How well do first-principles methods describe C8H8O3 (Cc)?

Volume
- calculated, r²SCAN+rVV10: 9.03 Å³/atom
- experiment: 9.93 Å³/atom (298 K, diffraction)